At the HSE06 level, a freestanding sheet of ordered GaTe0.5Se0.5 (+1% biaxial strain in its plane) (remark: doubtful: the step to a band edge, which was taken from another method's bands, may not hold here) shows a valence band maximum below the vacuum level of 6.2 eV. At the PW91 level, a sheet of W3MoS7Te (+2.4% biaxial strain in its plane) (remark: doubtful) shows an electron affinity χ of 4.1 eV. According to MACE-MPA-0+D3(BJ) (machine-learned potential), ordered Mg0.25Cd0.25Zn0.5O (R3m) (+2.25% biaxial strain in the (11-20) plane) has a mean atomic volume of 13 Å^3/atom. At the RPBE level, CaPbZr2O6 (calcium lead zirconium oxide) (I-42m) shows a harmonic average of the effective mass of holes over crystal directions of 1.337 m_e. According to PET-MAD-S 1.6 (machine-learned potential), Ga3NPAs (P3m1) has a mean atomic volume of 18 Å^3/atom. According to MACE-MPA-0 (machine-learned potential), Mn5NiSnGe (manganese nickel tin germanide) (Amm2) has a mean atomic volume of 13 Å^3/atom. At the GW (G0W0 from PBE) level, cubic barium zirconate (+4.5% biaxial strain in the (001) plane) shows a theoretical Eg^dir of 4.442 eV. In the lab, unstrained BaZrO3 (cubic perovskite, Pm-3m) shows a smallest direct gap of 4.86 eV (UV-visible transmittance). At the PET-OMAD-S+D3(BJ) (machine-learned potential) level, Hf2SnPtS8 (hafnium tin platinum sulfide) (P2/m) (-2.4% uniaxial strain along [100], other dimensions held) shows an E_strain of 5.400 meV atom⁻¹ and a longitudinal stress in uniaxial tension (+) or compression (−) of -3.697 GPa. According to PBE, Zn3STe2 (C222) (+1.2% biaxial strain in the (001) plane) has a mean atomic volume of 27 Å^3/atom. According to MACE-MPA-0+D3(BJ) (machine-learned potential), Bi2Te3 (R-3m) has an elastic constant C44 of 25.58 GPa and a Poisson's ratio (Voigt–Reuss–Hill average) of 0.302. In the lab, it shows a C44 of 27.38 GPa (single crystal, 300 K). At the HSE06@PBE level, a freestanding sheet of MoS2 (molybdenum disulfide) shows a theoretical energy band gap of 2.2 eV. According to PBE+D3(BJ), InS (indium monosulfide) (C2/m) (+3% biaxial strain in the (010) plane, other dimensions held) has an E_strain of 13.43 meV atom⁻¹ and a mean in-plane stress (negative in compression) of 3.006 GPa. According to GFN1-xTB (tight binding), WZrS3Se (P3m1) (remark: doubtful: it relaxed to a cell whose proportions differ from the given one's by over 8%) has a DOS near EF (about ±0.2 eV) of 0.456 states/eV per atom. At the PET-OMat-S+D3(BJ) (machine-learned potential) level, CdSiMoO6 (P312) shows an arithmetic mean of the Voigt and Reuss shear moduli of 57.98 GPa, a polycrystalline Young's modulus (Hill) of 152.3 GPa, an elastic constant C11 of 300.5 GPa, an elastic constant C12 of 146.8 GPa, an elastic constant C13 of 73.08 GPa and an elastic constant C33 of 148.6 GPa. At the PBE+D3(BJ) level, HfVSe4 (hafnium vanadium selenide) (P-3m1) (+1% biaxial strain in the (0001) plane) shows a strain perpendicular to the (0001) plane of -0.632 %. According to PET-OMat-S (machine-learned potential), θ-dinickel silicide has a heat of formation of -0.5 eV/atom. Experiment gives Ni2Si (orthorhombic, Pnma) a formation enthalpy of -34.1 kcal/mol (298 K). According to PBEsol, La2ScAlO6 (lanthanum scandium aluminum oxide) (I4/m) (-0.8% biaxial strain in the (001) plane) has a mean atomic volume of 12 Å^3/atom. At the optB88-vdW level, Ba3PbS4 (barium lead sulfide) (Pm-3m) shows a CBM effective mass of 0.23 m_e. According to r²SCAN, Sc2InAl2N5 (I4/mmm) (-2% uniaxial strain along [001]) has a theoretical Eg^dir of 1.199 eV. At the SCAN level, the Mn-Fe-Pt-Ni compound MnFePtNi (Pmmm) (+6.75% shear strain between [100] and [010]) shows a magnetic moment of 0.0 μB per atom. At the optB88-vdW level, ZrF (zirconium monofluoride) (R-3m) shows a Fermi velocity averaged over the Fermi surface of 2.405 10⁵ m/s. According to r²SCAN, a freestanding sheet of GaS (gallium(II) sulfide) has a valence band maximum below the vacuum level of 6.5 eV. According to PBE, hR3-calcium disilicide (-1.2% biaxial strain in the (0001) plane) (remark: without LO-TO splitting) has a highest optical phonon frequency at Γ of 423 cm^-1. When unstrained CaSi2 (layered Zintl phase, R-3m) is measured, the highest zone-centre phonon is 415 cm⁻¹ (powder, Raman spectroscopy). According to PET-OMat-S (machine-learned potential), the Sc-Ta-Al compound ScTaAl2 (Pmn2_1) has a maximum phonon frequency at Γ (simulation cell) of 401.9 cm^-1. At the LDA level, ZrPtSSe3 (Pm) (remark: doubtful: it includes the strain energy of another functional's geometry) shows a heat of formation of -0.9 eV/atom. At the PBE level, ZrMn2 Laves phase (remark: doubtful) shows a largest on-site spin moment of 0.796 μB. According to PBE, beta-quartz germanium dioxide (P6_222) has a theoretical energy band gap of 2.9 eV. As measured, GeO2 (rutile, P42/mnm) has a band gap of 4.68 eV. At the PBE level, the Re-Mn-Cu-Al compound ReMn2Cu3Al6 (C2/m) (+1.5% uniaxial strain along [001]) shows an a-axis length of 12.21 Å, a b lattice parameter of 4.081 Å, a c lattice constant of 7.729 Å, a ρ of 6.596 g/cm3, an average nearest-neighbor distance ⟨dNN⟩ of 2.585 Å and a shortest Mn nearest-neighbour distance of 2.573 Å. According to PBE+D3(BJ), In2B2N3P (P3m1) has a theoretical energy band gap of 0.0 eV. At the HSE06@PBE level, LaLuO3 (lanthanum lutetium oxide) (P3m1) shows a theoretical energy band gap of 5.9 eV. Measurements on LaLuO3 (perovskite, Pnma) find an optical gap of 5.6 eV. According to PBEsol, Se (P3121) has a K0 of 29 GPa. In the lab, Se (P3121) shows a bulk modulus of 9.1 GPa (hexagonal, 298 K). At the PET-MAD-S 1.6 (machine-learned potential) level, CsGaBrF2 (Imm2) (remark: without LO-TO splitting) shows a highest optical phonon frequency at Γ of 616 cm^-1.